First-principles data

HSE12 run on β-PbO in Pbcm finished: calculated smallest direct gap = 3.565 eV; vs measured: PbO (P4/nmm): smallest direct gap = 2.84 eV (300 K, optical absorption)